DFT results

When CoLiO2 (rhombohedral layered, R-3m) at ambient pressure is measured, the highest zone-centre phonon is 595 cm⁻¹ (Raman spectroscopy). Within PBEsol, layered CoLiO2 in R-3m (1.5 GPa) (remark: without LO-TO splitting) is found to have a highest Γ-point phonon frequency of 591 cm-1.
Experiment gives unstrained Li2O (antifluorite, Fm-3m) a highest zone-centre phonon of 520 cm⁻¹ (powder, Raman spectroscopy). Within PET-OMat-S (machine-learned potential), antifluorite Li2O (applied [001]–[110] shear of +1.5%) (remark: without LO-TO splitting) is found to have a highest Γ-point phonon frequency of 528 cm-1.
Within PET-OMAD-S (machine-learned potential), hexagonal Al3Pt in P-6m2 (remark: without LO-TO splitting) is found to have a highest Γ-point phonon frequency of 337 cm-1.
Within PBEsol, full-Heusler SnNi2Lu (remark: without LO-TO splitting) is found to have a highest Γ-point phonon frequency of 173 cm-1.
2H-CuYO2 in P63/mmc was studied in PBEsol (remark: without LO-TO splitting), where its highest Γ-point phonon frequency equals 730 cm-1.
Within PBEsol, B2 AlRh in Pm-3m (6 GPa) (remark: without LO-TO splitting) is found to have a highest Γ-point phonon frequency of 307 cm-1.
cubic ordered In0.75Al0.25Sb in P-43m was studied in PET-OMAD-S (machine-learned potential) (remark: without LO-TO splitting), where its highest Γ-point phonon frequency equals 285 cm-1.
Measurements on YAsO4 (I41/amd) find a highest zone-centre phonon of 888 cm⁻¹ (powder, Raman). zircon-type YAsO4 was studied in PBE (remark: without LO-TO splitting), where its highest Γ-point phonon frequency equals 836 cm-1.
Within PET-OMAD-S (machine-learned potential), trigonal MoHfCO in P3m1 (remark: without LO-TO splitting) is found to have a highest Γ-point phonon frequency of 708 cm-1.
AlBP2 in P3m1 was studied in PBEsol (remark: without LO-TO splitting), where its highest Γ-point phonon frequency equals 695 cm-1.
Within PBE, B2 ScAg in Pm-3m (remark: without LO-TO splitting) is found to have a highest Γ-point phonon frequency of 158 cm-1.
When unstrained Sb (R-3m) is measured, the highest zone-centre phonon is 155.8 cm⁻¹ (single crystal, 7 K, femtosecond pump-probe reflectivity). Within PBEsol, gray antimony (Sb) (+2% biaxial strain parallel to (0001)) (remark: without LO-TO splitting) is found to have a highest Γ-point phonon frequency of 131 cm-1.
In experiments on NbC (Fm-3m), the zone-centre TO phonon is 17 THz (zone-centre optical mode, TO and LO not distinguished). Within PBEsol, rock-salt NbC in Fm-3m (remark: without LO-TO splitting) is found to have a highest Γ-point phonon frequency of 544 cm-1.
Within PBEsol, CsCl-type RuSi in Pm-3m (remark: without LO-TO splitting) is found to have a highest Γ-point phonon frequency of 235 cm-1.
Experiment gives unstrained TiO2 (anatase, I41/amd) a highest zone-centre phonon of 639 cm⁻¹ (powder, Raman). Within PBEsol, anatase TiO2 (+2% biaxial strain parallel to (001)) (remark: without LO-TO splitting) is found to have a highest Γ-point phonon frequency of 574 cm-1.
Sn3Si5 in P-4m2 was studied in LDA (remark: without LO-TO splitting), where its highest Γ-point phonon frequency equals 429 cm-1.